Relaxed structures from a DFT study of Er on B's site in BP (F-43m)

They can include metastable forms and reference structures, such as a clean host or a free molecule. Learned potentials proposed many of the starting structures, and made any amorphous part.

A periodic cell (B26ErP27), relaxed in r2SCAN with forces of up to 0.19 eV/Å left:
54
Lattice="-6.8043 0 6.8043 0 6.8043 6.8043 -6.8043 6.8043 0" pbc="T T T"
Er -6.818 6.82 0.779
P -3.401 3.404 3.351
P -5.674 5.676 3.369
P -7.931 7.936 3.372
B -2.27 2.275 4.494
B -4.531 4.533 4.494
B -6.802 6.806 4.518
P -5.688 3.405 5.605
P -7.942 5.667 5.638
P -3.403 5.689 5.604
P -10.204 7.924 5.606
P -5.664 7.945 5.637
P -7.918 10.208 5.605
B -4.507 2.305 6.653
B -2.297 4.505 6.651
B -6.794 4.54 6.771
B -9.07 6.815 6.771
B -4.535 6.798 6.771
B -6.81 9.073 6.771
P -7.935 3.411 7.89
P -10.198 5.671 7.891
P -5.669 5.674 7.905
P -7.936 7.94 7.905
P -3.406 7.939 7.891
P -10.206 10.209 7.859
P -5.668 10.201 7.89
P -11.954 8.461 8.313
P -8.453 11.956 8.311
B -9.063 4.545 9.046
B -4.543 4.547 9.044
B -6.803 6.806 9.044
B -9.062 9.067 9.043
B -4.541 9.067 9.045
B -6.817 2.334 9.094
B -11.282 6.788 9.089
B -2.325 6.822 9.092
B -6.785 11.281 9.089
P -7.931 5.678 10.179
P -10.168 7.933 10.201
P -5.675 7.935 10.179
P -7.927 10.171 10.2
P -12.482 10.25 10.204
P -10.244 12.486 10.204
B -6.788 4.549 11.323
B -9.066 6.821 11.314
B -4.544 6.792 11.32
B -11.335 9.081 11.323
B -6.818 9.068 11.317
B -9.075 11.337 11.322
P -7.971 7.969 12.401
P -12.445 12.454 12.418
P -10.204 10.209 12.452
B -9.079 9.083 13.565
B -11.329 11.333 13.565

A periodic cell (B26ErP27, charge +2), relaxed in r2SCAN with forces of up to 0.37 eV/Å left:
54
Lattice="-6.8043 0 6.8043 0 6.8043 6.8043 -6.8043 6.8043 0" pbc="T T T"
Er -6.808 6.816 0.791
P -3.401 3.405 3.33
P -5.698 5.702 3.336
P -7.908 7.912 3.337
B -2.256 2.262 4.445
B -4.546 4.547 4.445
B -6.803 6.806 4.508
P -5.676 3.447 5.596
P -7.934 5.675 5.638
P -3.447 5.682 5.593
P -10.159 7.932 5.593
P -5.673 7.938 5.637
P -7.93 10.167 5.597
B -4.474 2.327 6.601
B -2.329 4.481 6.602
B -6.791 4.553 6.774
B -9.056 6.817 6.774
B -4.55 6.796 6.774
B -6.814 9.06 6.774
P -7.928 3.422 7.886
P -10.188 5.679 7.887
P -5.676 5.68 7.918
P -7.93 7.933 7.918
P -3.417 7.933 7.887
P -5.676 10.191 7.887
P -10.206 10.208 8.044
P -11.969 8.446 8.179
P -8.44 11.971 8.178
B -9.061 4.547 9.04
B -4.543 9.066 9.039
B -6.772 2.345 9.06
B -4.579 4.582 9.112
B -11.271 6.834 9.059
B -6.803 6.807 9.059
B -2.336 6.777 9.06
B -9.027 9.031 9.111
B -6.833 11.271 9.058
P -7.937 5.673 10.18
P -5.669 7.94 10.179
P -10.165 7.928 10.25
P -7.921 10.165 10.251
P -12.49 10.254 10.253
P -10.247 12.49 10.251
B -6.818 4.564 11.34
B -9.054 6.791 11.331
B -4.554 6.822 11.334
B -11.333 9.083 11.343
B -6.787 9.052 11.337
B -9.077 11.335 11.342
P -7.969 7.965 12.415
P -12.445 12.457 12.424
P -10.205 10.209 12.478
B -9.073 9.076 13.577
B -11.337 11.341 13.578

A periodic cell (B26ErP27, charge -2), relaxed in r2SCAN with forces of up to 0.34 eV/Å left:
54
Lattice="-6.8043 0 6.8043 0 6.8043 6.8043 -6.8043 6.8043 0" pbc="T T T"
Er -6.168 6.185 0.182
B -2.333 0.05 2.329
B -0.051 2.339 2.33
P -3.422 3.423 3.376
P -5.712 5.712 3.359
P -7.976 7.977 3.394
B -4.486 0.08 4.531
B -9.056 4.537 4.527
B -0.081 4.493 4.542
B -4.567 4.568 4.507
B -6.833 6.835 4.525
B -4.539 9.058 4.529
B -2.302 2.299 4.56
P -5.692 3.425 5.647
P -3.423 5.691 5.649
P -7.949 5.694 5.653
P -10.227 7.974 5.685
P -5.694 7.952 5.653
P -7.975 10.228 5.687
B -4.526 2.348 6.81
B -2.346 4.524 6.811
B -6.821 4.559 6.804
B -9.08 6.834 6.805
B -4.558 6.823 6.804
B -6.835 9.08 6.805
P -7.952 3.408 7.922
P -10.204 5.695 7.882
P -5.688 5.688 7.932
P -7.945 7.949 7.928
P -3.405 7.954 7.921
P -10.236 10.235 7.922
P -5.697 10.205 7.88
P -12.377 8.213 8.101
P -8.198 12.381 8.089
B -9.094 4.55 9.058
B -4.563 4.561 9.086
B -6.816 6.816 9.09
B -11.326 6.852 9.086
B -9.084 9.084 9.064
B -4.549 9.097 9.054
B -6.851 11.33 9.083
P -7.953 5.676 10.198
P -10.19 7.926 10.198
P -5.675 7.955 10.194
P -12.533 10.225 10.224
P -7.922 10.193 10.194
P -10.217 12.528 10.216
B -9.069 6.819 11.341
B -6.818 9.068 11.34
P -11.972 11.976 11.9
P -10.127 10.13 12.445
P -7.866 7.865 12.457
B -9.008 9.012 13.592
B -11.213 11.216 13.571

A periodic cell (B26ErP27, charge -1, atomic moments summing to 0.4 μB), relaxed in r2SCAN with forces of up to 0.27 eV/Å left:
54
Lattice="-6.8043 0 6.8043 0 6.8043 6.8043 -6.8043 6.8043 0" pbc="T T T"
Er -6.205 6.212 0.245
B -2.329 0.051 2.323
B -0.048 2.335 2.32
P -3.42 3.422 3.376
P -5.706 5.707 3.368
P -7.966 7.97 3.388
B -4.497 0.074 4.518
B -2.294 2.296 4.544
B -9.059 4.541 4.53
B -0.073 4.502 4.524
B -4.562 4.563 4.509
B -6.83 6.832 4.524
B -4.541 9.062 4.53
P -5.69 3.424 5.645
P -3.422 5.69 5.645
P -7.947 5.689 5.652
P -5.688 7.949 5.652
P -10.222 7.974 5.676
P -7.972 10.225 5.678
B -4.517 2.351 6.795
B -2.348 4.517 6.796
B -6.817 4.556 6.8
B -9.079 6.83 6.796
B -4.554 6.819 6.8
B -6.83 9.079 6.796
P -7.949 3.407 7.918
P -10.201 5.691 7.892
P -5.685 5.687 7.928
P -7.948 7.95 7.928
P -3.404 7.952 7.918
P -10.233 10.233 7.918
P -5.691 10.201 7.891
P -12.342 8.237 8.108
P -8.229 12.343 8.106
B -9.087 4.547 9.058
B -4.561 4.562 9.081
B -11.321 6.85 9.088
B -6.815 6.816 9.079
B -9.085 9.086 9.064
B -4.546 9.09 9.056
B -6.85 11.322 9.088
P -7.955 5.68 10.195
P -10.189 7.932 10.206
P -5.678 7.956 10.193
P -12.526 10.223 10.218
P -7.93 10.189 10.205
P -10.216 12.525 10.215
B -9.067 6.82 11.343
B -6.819 9.066 11.344
P -12.004 12.008 11.928
P -7.872 7.868 12.464
P -10.135 10.138 12.451
B -9.015 9.018 13.59
B -11.23 11.23 13.572

A periodic cell (B26ErP27, charge +1, atomic moments summing to 0.6 μB), relaxed in r2SCAN with forces of up to 0.27 eV/Å left:
54
Lattice="-6.8043 0 6.8043 0 6.8043 6.8043 -6.8043 6.8043 0" pbc="T T T"
Er -6.809 6.822 0.792
P -3.4 3.406 3.348
P -5.684 5.688 3.363
P -7.921 7.928 3.366
B -2.264 2.272 4.482
B -4.537 4.54 4.481
B -6.802 6.808 4.521
P -5.683 3.424 5.608
P -7.937 5.672 5.644
P -3.421 5.687 5.606
P -10.184 7.928 5.607
P -5.667 7.943 5.645
P -7.922 10.192 5.609
B -4.492 2.315 6.641
B -2.311 4.495 6.641
B -6.793 4.545 6.779
B -9.065 6.816 6.779
B -4.538 6.8 6.779
B -6.81 9.07 6.78
P -7.932 3.415 7.896
P -10.194 5.676 7.898
P -5.672 5.678 7.915
P -7.932 7.937 7.915
P -3.409 7.938 7.898
P -10.205 10.209 7.941
P -5.671 10.199 7.897
P -11.967 8.449 8.255
P -8.441 11.97 8.253
B -9.062 4.547 9.05
B -4.541 9.068 9.05
B -6.796 2.339 9.089
B -4.557 4.562 9.078
B -11.278 6.81 9.085
B -6.802 6.808 9.057
B -2.328 6.803 9.088
B -9.047 9.053 9.078
B -6.807 11.279 9.085
P -7.933 5.677 10.185
P -10.165 7.931 10.23
P -5.671 7.939 10.185
P -7.924 10.168 10.231
P -12.483 10.254 10.234
P -10.245 12.487 10.233
B -6.801 4.557 11.335
B -9.058 6.808 11.328
B -4.548 6.808 11.331
B -11.333 9.082 11.339
B -6.803 9.06 11.332
B -9.075 11.337 11.339
P -7.966 7.964 12.417
P -12.443 12.456 12.424
P -10.204 10.209 12.471
B -9.074 9.079 13.576
B -11.332 11.338 13.578

A periodic cell (B63ErP64), relaxed in r2SCAN with forces of up to 0.36 eV/Å left:
128
Lattice="-9.0723 0 9.0723 0 9.0723 9.0723 -9.0723 9.0723 0" pbc="T T T"
B -2.245 2.246 0.008
Er -8.569 8.552 0.509
B -6.817 4.554 2.265
B -4.554 6.818 2.264
B -2.367 0.032 2.35
B -0.033 2.372 2.354
P -3.415 3.415 3.4
P -5.685 5.685 3.396
P -7.969 7.967 3.411
P -10.223 10.222 3.413
B -4.542 0.009 4.538
B -2.283 2.285 4.542
B -0.009 4.545 4.538
B -4.55 4.551 4.532
B -6.817 6.818 4.526
B -9.093 9.094 4.548
B -11.354 6.81 4.55
B -6.808 11.354 4.55
P -5.681 3.415 5.666
P -7.95 5.679 5.668
P -3.415 5.681 5.666
P -10.218 7.944 5.679
P -5.68 7.949 5.668
P -12.484 10.214 5.67
P -7.944 10.218 5.678
P -10.215 12.485 5.67
B -6.731 0.032 6.715
B -0.032 6.732 6.715
B -9.072 2.248 6.834
B -4.54 2.284 6.799
B -11.337 4.527 6.817
B -2.283 4.542 6.799
B -6.812 4.555 6.801
B -13.603 6.81 6.8
B -9.08 6.813 6.808
B -4.554 6.813 6.801
B -11.348 9.085 6.806
B -6.813 9.08 6.808
B -2.248 9.073 6.833
B -9.084 11.35 6.805
B -4.526 11.337 6.817
B -6.809 13.603 6.8
P -7.941 3.419 7.935
P -10.21 5.673 7.943
P -5.677 5.678 7.94
P -12.475 7.944 7.936
P -7.945 7.945 7.941
P -3.418 7.94 7.934
P -14.741 10.222 7.932
P -10.214 10.214 7.94
P -5.673 10.209 7.943
P -12.484 12.485 7.939
P -7.944 12.475 7.936
P -10.223 14.741 7.933
B -6.729 2.372 9.051
B -9.075 4.546 9.079
B -4.543 4.546 9.072
B -2.368 6.734 9.052
B -11.345 6.813 9.073
B -6.811 6.813 9.074
B -13.605 9.093 9.061
B -9.079 9.081 9.073
B -4.544 9.076 9.079
B -11.348 11.35 9.07
B -6.812 11.346 9.073
B -9.093 13.606 9.061
P -10.218 3.419 10.213
P -12.484 5.679 10.203
P -7.942 5.68 10.21
P -10.212 7.944 10.208
P -5.679 7.943 10.21
P -14.742 7.966 10.185
P -12.475 10.218 10.209
P -7.944 10.211 10.209
P -3.417 10.218 10.213
P -14.705 12.523 10.198
P -10.218 12.475 10.21
P -5.679 12.483 10.203
P -12.521 14.708 10.198
P -7.967 14.74 10.187
P -16.765 10.609 10.463
P -10.604 16.762 10.466
B -11.353 4.554 11.342
B -6.808 4.551 11.346
B -9.079 6.813 11.342
B -4.548 6.811 11.345
B -11.345 9.08 11.34
B -6.811 9.08 11.342
B -9.08 11.346 11.341
B -13.604 11.355 11.345
B -4.553 11.353 11.342
B -11.355 13.604 11.345
B -15.831 9.14 11.396
B -9.14 15.826 11.4
P -10.213 5.677 12.475
P -12.485 7.949 12.474
P -7.942 7.942 12.474
P -14.707 10.22 12.519
P -10.21 10.209 12.479
P -5.676 10.212 12.476
P -17.027 12.523 12.521
P -12.472 12.471 12.49
P -7.95 12.483 12.475
P -14.746 14.748 12.48
P -10.222 14.704 12.521
P -12.52 17.029 12.519
B -11.352 6.812 13.6
B -6.808 6.81 13.606
B -13.59 9.085 13.636
B -9.075 9.075 13.609
B -11.337 11.337 13.627
B -6.811 11.353 13.601
B -13.61 13.611 13.615
B -9.084 13.589 13.638
P -10.219 7.94 14.735
P -7.94 10.218 14.736
P -17.029 14.707 14.706
P -14.706 17.03 14.705
P -12.455 10.196 14.77
P -14.736 12.471 14.754
P -10.197 12.453 14.771
P -12.472 14.736 14.754
P -16.751 16.751 16.617
P -12.453 12.452 17.029
P -14.703 14.703 17.004
P -10.156 10.154 17.067
B -13.587 13.588 18.142
B -15.825 15.823 18.086

A periodic cell (B63ErP64, charge +2), relaxed in r2SCAN with forces of up to 0.20 eV/Å left:
128
Lattice="-9.0723 0 9.0723 0 9.0723 9.0723 -9.0723 9.0723 0" pbc="T T T"
B -2.286 2.285 0.003
B -4.538 4.538 0.013
B -6.792 6.792 0.001
Er -9.037 9.046 0.724
B -4.542 2.265 2.279
B -6.809 4.534 2.281
B -2.265 4.542 2.279
B -4.534 6.809 2.279
P -3.403 3.402 3.399
P -5.67 5.67 3.401
P -7.957 7.956 3.421
P -10.191 10.188 3.418
B -6.806 2.268 4.544
B -2.271 2.271 4.529
B -4.536 4.536 4.536
B -6.802 6.803 4.529
B -2.269 6.805 4.544
B -4.553 0.009 4.559
B -9.065 4.518 4.564
B -0.009 4.552 4.559
B -11.348 6.798 4.571
B -9.074 9.074 4.565
B -4.517 9.064 4.564
B -6.797 11.348 4.572
P -5.669 3.404 5.669
P -7.942 5.678 5.672
P -3.404 5.668 5.669
P -10.21 7.936 5.694
P -5.678 7.942 5.673
P -12.467 10.203 5.67
P -7.936 10.21 5.694
P -10.204 12.467 5.671
B -6.785 0.009 6.79
B -9.064 2.281 6.8
B -4.526 2.271 6.795
B -11.339 4.533 6.826
B -6.8 4.549 6.795
B -2.274 4.524 6.795
B -13.612 6.807 6.825
B -9.07 6.806 6.817
B -4.55 6.798 6.795
B -0.01 6.784 6.789
B -11.34 9.077 6.816
B -6.805 9.07 6.816
B -2.28 9.064 6.801
B -9.076 11.341 6.816
B -4.532 11.339 6.825
B -6.807 13.614 6.825
P -7.937 3.43 7.928
P -5.678 5.676 7.937
P -12.469 7.94 7.949
P -3.432 7.936 7.927
P -14.715 10.207 7.928
P -10.206 10.206 7.95
P -5.675 10.206 7.949
P -12.469 12.466 7.936
P -7.94 12.47 7.949
P -10.207 14.714 7.925
P -10.206 5.675 7.95
P -7.94 7.94 7.95
B -6.706 2.368 9
B -4.536 4.537 9.043
B -2.369 6.704 8.998
B -9.065 4.546 9.08
B -11.338 6.808 9.085
B -6.805 6.805 9.08
B -13.598 9.082 9.079
B -9.073 9.073 9.084
B -4.546 9.064 9.079
B -11.34 11.34 9.08
B -6.808 11.338 9.084
B -9.082 13.599 9.079
P -10.204 3.419 10.206
P -12.473 5.674 10.213
P -7.94 5.681 10.218
P -14.728 7.946 10.206
P -10.205 7.941 10.217
P -5.682 7.939 10.217
P -12.464 10.206 10.218
P -7.941 10.205 10.217
P -3.419 10.203 10.207
P -14.679 12.537 10.221
P -10.207 12.464 10.218
P -5.675 12.473 10.213
P -12.534 14.682 10.22
P -7.946 14.728 10.206
P -16.537 10.686 10.541
P -10.683 16.54 10.536
B -9.06 2.324 11.379
B -6.799 4.559 11.354
B -9.074 6.809 11.354
B -4.558 6.798 11.353
B -15.817 9.095 11.385
B -11.337 9.073 11.354
B -6.809 9.073 11.353
B -2.325 9.057 11.379
B -13.586 11.346 11.357
B -9.073 11.337 11.354
B -11.346 13.587 11.356
B -9.095 15.818 11.384
P -10.207 5.676 12.486
P -12.469 7.939 12.485
P -7.942 7.941 12.488
P -14.692 10.224 12.542
P -10.204 10.204 12.489
P -5.677 10.206 12.485
P -16.992 12.521 12.536
P -12.466 12.467 12.506
P -7.941 12.469 12.486
P -14.749 14.749 12.503
P -10.225 14.693 12.54
P -12.522 16.992 12.536
B -9.073 9.072 13.621
B -11.332 11.332 13.631
B -13.609 13.608 13.627
B -15.885 15.885 13.627
P -10.209 7.937 14.75
P -7.938 10.207 14.749
P -12.476 10.203 14.76
P -14.736 12.481 14.775
P -10.204 12.477 14.76
P -17.013 14.735 14.752
P -12.481 14.736 14.774
P -14.735 17.012 14.752
P -16.941 16.938 16.921
P -10.268 10.267 16.955
P -12.487 12.486 17.036
P -14.732 14.733 17.034

A periodic cell (B63ErP64, charge +1, atomic moments summing to 0.7 μB), relaxed in r2SCAN with forces of up to 0.20 eV/Å left:
128
Lattice="-9.0723 0 9.0723 0 9.0723 9.0723 -9.0723 9.0723 0" pbc="T T T"
B -2.251 2.254 0.011
B -4.514 4.516 0.004
Er -8.733 8.463 0.413
B -4.551 2.285 2.278
B -6.808 4.554 2.273
B -4.549 6.816 2.265
B -2.351 0.07 2.353
P -3.412 3.421 3.405
P -5.678 5.687 3.401
P -7.966 7.963 3.418
P -10.213 10.237 3.428
B -4.537 0.03 4.544
B -6.808 2.287 4.532
B -2.28 2.295 4.549
B -0.01 4.544 4.538
B -4.545 4.553 4.539
B -6.814 6.813 4.532
B -6.808 11.349 4.548
B -9.075 4.507 4.578
B -11.35 6.804 4.564
B -9.091 9.092 4.552
B -4.533 9.078 4.55
P -5.677 3.419 5.671
P -7.948 5.681 5.676
P -3.41 5.688 5.67
P -10.214 7.946 5.685
P -5.683 7.949 5.673
P -12.475 10.223 5.678
P -7.943 10.217 5.682
P -10.21 12.49 5.679
B -6.716 0.068 6.722
B -9.068 2.251 6.835
B -4.528 2.296 6.802
B -11.335 4.526 6.822
B -6.809 4.554 6.804
B -2.277 4.554 6.803
B -13.598 6.808 6.806
B -9.079 6.812 6.813
B -4.551 6.812 6.805
B -11.346 9.085 6.81
B -6.81 9.081 6.813
B -2.275 9.075 6.807
B -9.08 11.349 6.81
B -4.529 11.338 6.817
B -6.805 13.602 6.803
P -7.939 3.422 7.939
P -10.209 5.674 7.947
P -5.68 5.682 7.944
P -12.471 7.945 7.941
P -7.943 7.945 7.944
P -3.422 7.948 7.936
P -14.724 10.239 7.938
P -10.21 10.213 7.943
P -5.673 10.212 7.947
P -12.471 12.49 7.944
P -7.939 12.472 7.94
P -10.206 14.745 7.944
B -6.738 2.364 9.058
B -9.074 4.547 9.081
B -4.542 4.544 9.067
B -11.342 6.813 9.077
B -6.811 6.814 9.08
B -2.341 6.762 9.053
B -13.603 9.092 9.063
B -9.076 9.08 9.077
B -4.542 9.079 9.084
B -11.344 11.347 9.074
B -6.809 11.345 9.08
B -9.085 13.601 9.069
P -10.217 3.422 10.214
P -12.48 5.68 10.206
P -7.941 5.68 10.213
P -10.209 7.946 10.211
P -5.679 7.946 10.213
P -14.739 7.966 10.19
P -12.475 10.216 10.212
P -7.942 10.211 10.212
P -3.42 10.228 10.215
P -14.709 12.519 10.213
P -10.214 12.471 10.214
P -5.675 12.485 10.207
P -12.519 14.707 10.213
P -7.962 14.734 10.193
P -16.843 10.519 10.374
P -10.689 16.665 10.619
B -11.35 4.555 11.346
B -6.806 4.552 11.35
B -9.075 6.814 11.345
B -11.343 9.081 11.343
B -6.808 9.081 11.347
B -13.609 11.347 11.348
B -9.075 11.345 11.346
B -9.092 2.36 11.409
B -4.55 6.814 11.35
B -15.863 9.124 11.364
B -11.352 13.595 11.353
B -9.119 15.812 11.429
P -10.211 5.682 12.476
P -7.94 7.945 12.477
P -12.483 7.951 12.472
P -14.727 10.212 12.504
P -10.208 10.21 12.481
P -5.677 10.217 12.48
P -17.016 12.515 12.515
P -12.479 12.466 12.493
P -7.946 12.485 12.477
P -14.744 14.747 12.483
P -10.224 14.683 12.545
P -12.52 17.023 12.531
B -11.349 6.815 13.603
B -6.803 6.813 13.607
B -9.07 9.079 13.611
B -11.338 11.336 13.625
B -13.61 13.611 13.62
P -10.217 7.948 14.733
P -7.936 10.224 14.735
P -17.017 14.711 14.709
P -14.697 17.026 14.706
P -12.475 10.201 14.753
P -14.737 12.469 14.753
P -10.2 12.45 14.776
P -12.47 14.733 14.762
B -9.092 6.763 15.808
P -16.668 16.739 16.59
P -10.199 10.167 17.031
P -12.457 12.456 17.029
P -14.698 14.697 17.007
B -15.813 15.831 18.107

A periodic cell (B26ErP27, charge +2), relaxed in r2SCAN with forces of up to 0.33 eV/Å left:
54
Lattice="-6.8043 0 6.8043 0 6.8043 6.8043 -6.8043 6.8043 0" pbc="T T T"
B -6.795 4.582 2.22
B -2.275 4.447 2.254
B -4.457 6.635 2.333
B -6.813 9.042 2.309
P -3.424 3.337 3.39
P -5.674 5.627 3.427
P -7.959 7.893 3.401
B -4.563 4.447 4.537
B -2.313 6.583 4.485
B -6.809 6.783 4.537
B -9.089 9.036 4.54
B -6.836 11.298 4.529
B -4.585 9.105 4.568
P -5.721 3.354 5.686
P -3.454 5.593 5.668
P -7.953 5.652 5.653
P -10.217 7.889 5.665
P -5.694 7.926 5.661
P -7.959 10.179 5.656
Er -6.739 0.772 6.677
B -6.829 4.514 6.796
B -2.264 4.525 6.786
B -9.074 6.779 6.807
B -4.562 6.779 6.782
B -11.295 9.062 6.83
B -6.82 9.063 6.795
B -2.356 9.064 6.772
B -4.564 11.337 6.815
P -7.93 3.34 7.898
P -10.172 5.612 7.923
P -5.692 5.65 7.914
P -7.946 7.926 7.916
P -3.441 7.909 7.918
P -5.692 10.202 7.921
P -10.182 10.252 7.92
P -8.003 12.477 7.927
P -12.005 8.166 8.43
B -6.834 6.774 9.048
B -9.034 9.118 9.027
B -4.555 4.539 9.065
B -2.308 6.79 9.073
B -4.572 9.051 9.055
P -7.937 5.588 10.144
P -7.929 10.293 10.126
P -5.706 7.904 10.173
P -10.156 8.059 10.25
P -12.501 10.228 10.207
P -10.233 12.486 10.189
B -6.88 9.089 11.226
B -4.563 6.772 11.327
B -9.095 11.35 11.322
P -8.497 8.234 11.926
P -12.458 12.373 12.391
P -10.253 10.256 12.48

A periodic cell (B26ErP27, charge +2), relaxed in HSE06 with forces of up to 0.13 eV/Å left:
54
Lattice="-6.8043 0 6.8043 0 6.8043 6.8043 -6.8043 6.8043 0" pbc="T T T"
Er -6.806 6.812 0.821
P -3.401 3.405 3.325
P -5.701 5.704 3.334
P -7.905 7.91 3.336
B -2.255 2.262 4.441
B -4.547 4.547 4.44
B -6.803 6.807 4.511
P -5.678 3.45 5.593
P -7.933 5.676 5.639
P -3.452 5.682 5.59
P -10.155 7.931 5.59
P -5.673 7.938 5.639
P -7.929 10.163 5.593
B -4.466 2.335 6.599
B -2.337 4.474 6.6
B -6.792 4.552 6.777
B -9.058 6.815 6.776
B -4.548 6.798 6.776
B -6.814 9.062 6.777
P -7.931 3.42 7.885
P -10.191 5.678 7.886
P -5.677 5.682 7.915
P -7.929 7.931 7.915
P -3.415 7.935 7.887
P -5.675 10.194 7.885
P -10.206 10.209 8.052
P -11.952 8.465 8.184
P -8.458 11.953 8.184
B -9.061 4.548 9.038
B -4.545 9.065 9.038
B -6.769 2.347 9.06
B -4.58 4.584 9.113
B -11.27 6.837 9.058
B -6.803 6.807 9.061
B -2.337 6.776 9.059
B -9.027 9.03 9.112
B -6.836 11.268 9.058
P -7.937 5.673 10.179
P -10.166 7.927 10.249
P -5.669 7.94 10.179
P -7.922 10.166 10.251
P -12.489 10.253 10.252
P -10.244 12.49 10.25
B -6.819 4.561 11.338
B -9.056 6.789 11.33
B -4.551 6.824 11.332
B -11.334 9.082 11.344
B -6.787 9.053 11.336
B -9.076 11.336 11.345
P -7.968 7.963 12.412
P -12.443 12.456 12.416
P -10.205 10.209 12.478
B -9.072 9.075 13.574
B -11.337 11.342 13.574

A periodic cell (B26ErP27, charge +1, net moment 1 μB), relaxed in HSE06 with forces of up to 0.16 eV/Å left:
54
Lattice="-6.8043 0 6.8043 0 6.8043 6.8043 -6.8043 6.8043 0" pbc="T T T"
Er -6.805 6.816 0.803
P -3.4 3.405 3.348
P -5.685 5.69 3.366
P -7.919 7.926 3.367
B -2.263 2.271 4.481
B -4.537 4.54 4.48
B -6.802 6.807 4.526
P -5.684 3.426 5.608
P -7.938 5.671 5.645
P -3.424 5.688 5.606
P -10.181 7.928 5.607
P -5.666 7.944 5.645
P -7.921 10.189 5.609
B -4.489 2.317 6.642
B -2.312 4.494 6.642
B -6.794 4.546 6.781
B -9.065 6.815 6.781
B -4.54 6.8 6.781
B -6.81 9.069 6.781
P -7.933 3.416 7.896
P -10.194 5.676 7.897
P -5.672 5.678 7.915
P -7.932 7.937 7.915
P -3.409 7.939 7.897
P -10.205 10.21 7.934
P -5.67 10.199 7.896
P -11.953 8.463 8.268
P -8.454 11.957 8.267
B -9.063 4.546 9.049
B -4.541 9.068 9.049
B -6.796 2.34 9.089
B -4.555 4.561 9.075
B -11.276 6.811 9.086
B -6.802 6.808 9.057
B -2.329 6.803 9.088
B -9.05 9.055 9.075
B -6.807 11.277 9.087
P -7.933 5.676 10.183
P -10.164 7.932 10.23
P -5.671 7.939 10.183
P -7.925 10.167 10.23
P -12.483 10.254 10.233
P -10.246 12.488 10.231
B -6.803 4.556 11.334
B -9.06 6.805 11.326
B -4.546 6.81 11.329
B -11.334 9.082 11.338
B -6.801 9.061 11.331
B -9.074 11.338 11.337
P -7.972 7.969 12.407
P -12.44 12.454 12.414
P -10.204 10.21 12.47
B -9.075 9.08 13.576
B -11.333 11.339 13.576

A periodic cell (B26ErP27), relaxed in HSE06 with forces of up to 0.14 eV/Å left:
54
Lattice="-6.8043 0 6.8043 0 6.8043 6.8043 -6.8043 6.8043 0" pbc="T T T"
Er -6.813 6.815 0.782
P -3.401 3.405 3.352
P -5.675 5.677 3.372
P -7.932 7.936 3.375
B -2.27 2.276 4.496
B -4.532 4.534 4.495
B -6.802 6.806 4.521
P -5.69 3.407 5.605
P -7.942 5.667 5.638
P -3.405 5.691 5.604
P -10.202 7.923 5.605
P -5.663 7.946 5.638
P -7.916 10.207 5.606
B -4.508 2.303 6.654
B -2.296 4.507 6.654
B -6.796 4.54 6.773
B -9.071 6.813 6.773
B -4.535 6.8 6.773
B -6.809 9.073 6.773
P -10.205 10.209 7.841
P -7.936 3.41 7.891
P -10.2 5.672 7.892
P -5.669 5.673 7.904
P -7.937 7.94 7.904
P -3.406 7.94 7.893
P -5.669 10.203 7.891
P -11.945 8.472 8.327
P -8.464 11.947 8.325
B -9.064 4.545 9.044
B -4.54 4.543 9.039
B -6.803 6.807 9.043
B -9.066 9.07 9.037
B -4.541 9.068 9.044
B -6.818 2.335 9.096
B -11.28 6.79 9.092
B -2.327 6.822 9.095
B -6.787 11.279 9.093
P -7.931 5.677 10.177
P -10.165 7.931 10.201
P -5.674 7.936 10.177
P -7.927 10.167 10.201
P -12.483 10.252 10.204
P -10.246 12.486 10.204
B -6.789 4.549 11.32
B -9.065 6.819 11.313
B -4.543 6.794 11.317
B -11.335 9.079 11.321
B -6.817 9.066 11.317
B -9.074 11.337 11.321
P -7.973 7.971 12.396
P -12.44 12.45 12.405
P -10.205 10.208 12.451
B -9.079 9.083 13.563
B -11.329 11.333 13.564

A periodic cell (B26ErP27, charge -2), relaxed in HSE06 with forces of up to 0.23 eV/Å left:
54
Lattice="-6.8043 0 6.8043 0 6.8043 6.8043 -6.8043 6.8043 0" pbc="T T T"
Er -6.159 6.174 0.155
B -2.332 0.058 2.33
B -0.057 2.339 2.331
P -3.423 3.423 3.382
P -5.71 5.711 3.365
P -7.977 7.981 3.404
B -4.482 0.08 4.535
B -9.057 4.539 4.525
B -0.08 4.489 4.543
B -4.567 4.568 4.512
B -6.833 6.835 4.528
B -4.539 9.06 4.526
B -2.303 2.303 4.571
P -5.692 3.425 5.648
P -3.424 5.692 5.649
P -7.951 5.694 5.654
P -10.228 7.974 5.693
P -5.693 7.953 5.654
P -7.973 10.231 5.695
B -4.529 2.349 6.816
B -2.348 4.528 6.817
B -6.822 4.559 6.804
B -9.079 6.834 6.808
B -4.557 6.824 6.804
B -6.836 9.078 6.808
P -7.956 3.409 7.921
P -10.209 5.692 7.883
P -5.687 5.688 7.934
P -7.948 7.949 7.934
P -3.406 7.958 7.92
P -10.239 10.237 7.925
P -5.695 10.21 7.881
P -12.392 8.21 8.098
P -8.198 12.391 8.091
B -9.095 4.552 9.059
B -4.563 4.564 9.091
B -11.337 6.849 9.079
B -6.815 6.815 9.092
B -9.087 9.087 9.064
B -4.551 9.098 9.055
B -6.849 11.338 9.079
P -7.953 5.672 10.201
P -10.198 7.925 10.191
P -5.671 7.954 10.198
P -12.536 10.22 10.22
P -7.922 10.198 10.189
P -10.21 12.534 10.213
B -9.073 6.822 11.334
B -6.821 9.071 11.334
P -11.941 11.946 11.877
P -7.866 7.863 12.444
P -10.121 10.124 12.446
B -9.002 9.006 13.586
B -11.208 11.211 13.574
